ordered KCl0.6Br0.4 (space group No. 166), +2.4% shear strain between [0001] and [11-20] by WC → electron effective mass 0.42 electron masses
ScPS4 (space group I-4) by DFT (PBE) → static dielectric constant 9.3
AgCuGeSe3 (space group No. 8) by DFT (PBE) → density of states within about 0.2 eV of the Fermi level 0.168 states/eV per atom
Li3Au5 (space group No. 156) by PET-OMat-S (machine-learned potential) → volume 17.1 Å³ per atom
Ti3VO6 (space group No. 146) by rev-vdW-DF2 → volume 10.3 Å³ per atom
Y3MnRh5 (space group No. 148) by DFT (PBE) → calculated gap between filled and empty bands at the mesh's k-points, which can be wider than the band gap (0 if under 0.1 eV) 0.00 eV
TlMnO3 (space group R3c) by DFT-LDA → density of states within about 0.4 eV of the Fermi level 0.319 states/eV per atom, spin polarisation near the Fermi level 5.04 %, largest spin moment on one atom 3.506 μB
rocksalt titanium carbide, at 7.5 GPa by MEAM (force field) → volume 10.5 Å³ per atom; vs experiment: TiC (Fm-3m) at ambient pressure: volume = 10.13 Å³/atom (diffraction)